* K2Sn2O3 (space group No. 12): HSE06 theoretical band gap 1.8 eV
* NaCa12Sn4SbTe18 (space group No. 8): r2SCAN shear modulus of elasticity 24 GPa, Young's modulus E 58 GPa
* PtTe2 (space group P-3m1), (0001) surface, slab: large: the study of adsorption in BEEF-vdW (on RPBE's structures) Bayesian error estimate σ for the adsorption energy of hydrogen (BEEF-vdW) 0.08 eV, σ(E_ads) of OOH from the BEEF-vdW ensemble 0.36 eV, BEEF-vdW ensemble uncertainty in the adsorption energy difference between H and OOH 0.29 eV
* Ga4Al2O7 (space group No. 36): r2SCAN self-trapped hole (STH) binding energy 0.53 eV, self-trapped hole (STH) level above Ev 1.60 eV
* Rb8WP4 (space group Fd-3m): r2SCAN+rVV10 mean atomic volume 37 Å3/atom
* La2C3 (space group I-43d): r2SCAN mean atomic volume 17 Å3/atom [observed: volume = 17.14 Å³/atom (diffraction)]
* InPO4 (space group P3121), (01-12) surface: r2SCAN E_surf 0.6 J m-2
* ScCu14Al(122) slab (space group No. 25): r2SCAN (remark: on the second side of (122), next to Cu and Sc) dissociative chemisorption energy of NH3 with fragments on neighbouring sites at the r²SCAN level -1.48 eV
* TiO2 (space group I4/mmm): r2SCAN+U ρ 3.71 g cm⁻³, energy relative to competing phases 53 meV per atom [observed: TiO2 (rutile, P42/mnm): density = 4.24 g/cm³ (specific gravity of mineral)]
* HfTiO4 (space group No. 13): HSE06 theoretical smallest valence-to-conduction band separation at the same k-point 4.98 eV, theoretical Eg^SOC 4.93 eV [observed: HfTiO4 (orthorhombic, Pbcn): optical gap = 3.42 eV (film, annealed, indirect allowed transition, XPS Hf:Ti 0.38:0.62, optical absorption)]
* La2Th3Ge3C (space group P63/mcm): r2SCAN (remark: the magnetic order is undecided) maximum local moment m_max 0.09 Bohr magnetons, magnetic polarization J 0.03 T, absolute value of the spin polarization at EF 5 %
* W2P (space group Pnma): r2SCAN ρ 14.85 g cm⁻³, E_coh 6.67 eV per atom, density of states at the Fermi energy 0.429 per eV per atom
* Hf2ZnGa3 (space group No. 65): r2SCAN ΔEf -0.5 eV per atom
* Ra3ZnTe4 (space group No. 62): r2SCAN+rVV10 B0 30 GPa
* Pb7PdTi16O40 (space group Amm2), (102) surface: r2SCAN E_surf 0.7 J m-2
* BaIn2SiSe2S4 (space group P31), (11-20) surface, against: water: band alignment (HSE06, as a correction to r2SCAN+rVV10) height of the HSE06 conduction band edge above the water reduction level at pH 7 0.71 eV, OER driving force of photogenerated holes at pH 7 from HSE06 1.08 eV, minimum HSE06 band-edge margin of the lowest-energy surface for straddling the water redox potentials at neutral pH 0.71 eV